1. intermetallic Nb2Mo3 (C2/m, No. 12): optB88-vdW density of states within about 0.2 eV of the Fermi level 0.568 states/eV per atom
2. In4 S1 Se2 Te1 (P3m1, No. 156), N at the S position, 1 in 4: PBE+D3(BJ) substitution energy 3.00 eV
3. S1 Se1 W1 (Cm, No. 8), sheet, 2 layers: optB88-vdW (remark: doubtful) electron affinity 3.69 eV
4. AlGaP2 (P-4m2): PBEsol+D3 highest zone-centre vibration of the computed cell 442.0 cm⁻¹, energy of mixing from GaP and AlP in the F-43m structure 2.811 meV/atom
5. intermetallic RuTi (110) surface (Pm-3m, No. 221), 10.7 Å film: DFT (LDA) density of states within about 0.2 eV of the Fermi level 0.673 states/eV per atom
6. dhcp cobalt (0001) surface (P6_3/mmc, No. 194), 4.0 Å film: DFT (LDA) (remark: doubtful: it includes the strain energy of another functional's geometry) surface energy 2.66 J/m² [experiment: Co (Fm-3m): mean surface energy = 1.95 J/m² (solid-vapour, near melting point)]
7. 3R-MoS2 (R3m), sheet, 2 layers: SCAN mean electron mass 0.46 electron masses
8. ferric oxide (Fe2O3) (R-3c, No. 167), neutral vacancy on the Fe sublattice, 40-atom cell: DFT-PBE mean outward shift of the defect site's first shell of neighbours 0.088 Å, largest shift of a host atom 0.165 Å
9. intermetallic PdNi (001) surface (C2/m, No. 12), 4.3 Å film: DFT (LDA) (remark: doubtful: it includes the strain energy of another functional's geometry) surface energy 2.45 J/m²
10. Bi2 Ge1 Te4 (R-3m, No. 166), sheet, 1 layer: r²SCAN+rVV10 cleavage energy 0.30 J/m²
11. zinc silicate (Zn2SiO4) (Pbam, No. 55), (010) surface, 9.4 Å film: PBE0 calculated smallest direct gap 4.589 eV [experiment: bulk Zn2SiO4 (willemite, R-3): band gap = 5.4 eV]
12. ordered Hf0.25Ti0.75N (Cmmm, No. 65), O at the N position (next to 1 Hf and 5 Ti), 12.5% O: MS2 density of states within about 0.4 eV of the Fermi level 0.361 states/eV per atom
13. α-tin monoxide, sheet, 2 layers: optB86b-vdW electron affinity 3.63 eV [experiment: SnO (P4/nmm): electron affinity = 3.8 eV (printed film about 4 nm thick, UPS)]
14. O4 Si1 W1 (110) surface (I4_1md, No. 109), 6.5 Å film: DFT-PBE ionization potential 4.72 eV
15. tin monophosphide (SnP) (I4mm, No. 107), (100) surface, 5.8 Å film: DFT-PBE surface energy 0.62 J/m²
16. ordered Sr0.5Ca0.5H2 (100) surface (Pmn2_1, No. 31), 9.3 Å film: DFT-PBE electron affinity 1.15 eV
17. intermetallic CoFe (Cmmm, No. 65): DFT-PBEsol net moment 2.14 μB per atom [experiment: CoFe (CuZn type, Pm-3m): saturation moment per atom = 2.35 μB (0 K, ordered state)]
18. rock-salt CaTe (Fm-3m), (110) surface, 20.0 Å film: revPBE ionization potential 4.19 eV
19. cadmium zinc oxide CdZn5O6 (P3m1, No. 156), Li at the Zn position (site 1 of 5), 1 in 15: PBE+U+D3(BJ) calculated widest gap near the Fermi level 0.479 eV, calculated gap between filled and empty levels 0.000 eV
20. hafnium niobium carbide Hf4NbC5 (I4/mmm, No. 139), (110) surface, 4.6 Å film: DFT-r2SCAN density of states within about 0.2 eV of the Fermi level 0.220 states/eV per atom
21. Zn4SnSiO8 (F-43m): rigid-ion Morse (force field) Poisson's ratio (Hill average) 0.349, longitudinal speed of sound in a polycrystal 6.062 km/s, transverse speed of sound in a polycrystal 2.918 km/s, elastic Debye temperature 446.4 K
22. molybdenum vanadium sulfide MoVS4 (P-6m2, No. 187), Al at the vanadium position, 1 in 4: DFT (LDA) (remark: doubtful: it includes the strain energy of another functional's geometry) substitution energy 2.46 eV
23. manganese pyrovanadate (Mn2V2O7) (C2/m, No. 12): PBE0 calculated widest gap near the Fermi level 1.648 eV, calculated gap between filled and empty levels 1.648 eV, largest spin moment on one atom 3.975 μB [experiment: band gap = 1.75 eV (beta, monoclinic thortveitite-like, powder, UV-vis diffuse reflectance); Mn2V2O7 (alpha, triclinic, P-1): ordered moment = 5.19 μB (single crystal, for Mn, 4 K, single-crystal neutron diffraction refinement)]
24. cobalt nickel silicide CoNiSi4 (P-1, No. 2), neutral vacancy on the Ni sublattice, 36-atom cell, from the pure elements: DFT-r2SCAN (remark: doubtful: it includes the strain energy of another functional's geometry) defect formation energy 2.70 eV
25. ordered GeS0.5Se0.5 (P2_1/m, No. 11): DFT-PBEsol hole mass (harmonic mean over directions) 0.558 m_e
26. scandium copper sulfide ScCuS2 (P3m1, No. 156), (11-20) surface, 5.6 Å film: DFT-r2SCAN (remark: doubtful: it includes the strain energy of another functional's geometry) surface energy 0.80 J/m²
27. Hg3 Se2 Te1 (Imm2, No. 44): DFT-PBE lattice constant a 4.532 Å, lattice constant b 13.58 Å, lattice constant c 6.385 Å, density 7.497 g/cm³, mean distance to the nearest neighbour 2.742 Å, shortest distance between two atoms 2.721 Å
28. C1 N1 Nb1 Ta1 (P3, No. 143), neutral vacancy on the Nb sublattice (3-fold site), 36-atom cell: DFT-PBE mean outward shift of the defect site's first shell of neighbours 0.223 Å, largest shift of a host atom 0.223 Å
29. anti-Ruddlesden-Popper Sr4Sb2O (100) surface (I4/mmm, No. 139), 12.3 Å film: PBE+D4 (remark: doubtful: it includes the strain energy of another functional's geometry) surface energy 0.84 J/m²
30. Ge1 Si1 Ti1 (100) surface (Fdd2, No. 43), 6.2 Å film: DFT-PBE work function 4.01 eV
31. chalcopyrite MgSiAs2 (I-42d): DFT-r2SCAN volume 23.4 Å³ per atom
32. FeCo2, (001) film, about 8 Å thick ({0001} on the underlying hexagonal axes), with Ru for the outermost Fe: WC density of states within about 0.2 eV of the Fermi level 1.157 states/eV per atom, spin polarisation near the Fermi level 0.46 %, largest spin moment on one atom 2.203 μB